First-principles data

compound & symmetry & case & method & remark & maximum zone-center phonon frequency (no LO-TO splitting) [cm-1] & lab value \\
\hline
low cristobalite (O₂Si) & - & -1% uniaxial deformation along [001] & non-SCC DFTB (tight binding) & without LO-TO splitting & 1175 & unstrained O2Si (P41212): highest zone-centre phonon 1196 cm⁻¹ (powder, infrared spectroscopy) \\
STe₂Zr₃ & No. 155 & under biaxial strain of +1.6% in the (0001) plane, other dimensions fixed & PBE & without LO-TO splitting & 237 & - \\
AsB₂Sb & No. 115 & under biaxial strain of -2% in the (001) plane & WC & without LO-TO splitting & 695 & - \\
ordered Sn₀.₅Ge₀.₂₅Si₀.₂₅ & No. 115 & under biaxial strain of +0.5% in the (001) plane & PBE+D3(BJ) & without LO-TO splitting & 324 & - \\
GeSSe & - & sheet, -1% biaxial strain in its plane & MACE-MPA-0 (machine-learned potential) & without LO-TO splitting & 311 & - \\
ordered Hg₀.₅Zn₀.₅Se₀.₅Te₀.₅ & No. 156 & - & Stillinger-Weber (force field) & without LO-TO splitting & 306 & - \\
AlInLaO₆Sc & No. 146 & - & SevenNet-l3i5 (machine-learned potential) & without LO-TO splitting & 659 & - \\
IrSe₂ & No. 164 & under biaxial strain of +2.4% in the (0001) plane, other dimensions fixed & PBE+D3(BJ) & without LO-TO splitting & 210 & - \\
HgMoTa₂ & No. 225 & - & r²SCAN & without LO-TO splitting & 197 & - \\
In₂O₅Pb₂ & No. 46 & - & SevenNet-0+D3(BJ) (machine-learned potential) & without LO-TO splitting & 601 & - \\
CGaGeV & No. 156 & - & PET-OMat-S (machine-learned potential) & without LO-TO splitting & 767 & - \\
GaS & - & freestanding sheet & PET-MAD-S 1.6 (machine-learned potential) & without LO-TO splitting & 367 & - \\
ordered Hg₀.₅Zn₀.₅Te & No. 160 & under biaxial strain of +2.4% in the (0001) plane & PBE & without LO-TO splitting & 160 & - \\
C₅CrNb₂Zr₂ & No. 166 & - & PET-OMat-S (machine-learned potential) & without LO-TO splitting & 641 & - \\
ordered In₀.₅Ga₀.₅S & No. 187 & under biaxial strain of +3% in the (0001) plane & r2SCAN+rVV10 & without LO-TO splitting & 321 & - \\
AlAuCu₂ & No. 225 & at a pressure of 5 GPa & PET-OMat-S (machine-learned potential) & without LO-TO splitting & 243 & - \\
BaHg₂Se₇Si₂ & No. 7 & - & PET-MAD-S 1.6 (machine-learned potential) & without LO-TO splitting & 464 & - \\
InGaPAs & R3m & +0.5% biaxial strain in the (0001) plane & PBEsol & without LO-TO splitting & 314 & - \\
Li₃PS₄ & No. 121 & +2% uniaxial deformation along [110] & r²SCAN & without LO-TO splitting & 533 & - \\
GeO₈Zr₃ & No. 115 & - & rigid-ion Morse (force field) & doubtful; without LO-TO splitting & 935 & - \\
AlAsGaN & No. 6 & - & PET-OMat-S (machine-learned potential) & without LO-TO splitting & 697 & - \\
C₃Hf₂Zr & No. 139 & in the Hf₂TiC₃ lattice & r²SCAN & without LO-TO splitting & 682 & - \\
ordered Si₀.₂₅Ge₀.₇₅ & No. 187 & - & Tersoff (force field) & without LO-TO splitting & 498 & - \\
BInP₂ & No. 115 & under biaxial strain of +1% in the (001) plane & SevenNet-0 (machine-learned potential) & without LO-TO splitting & 605 & - \\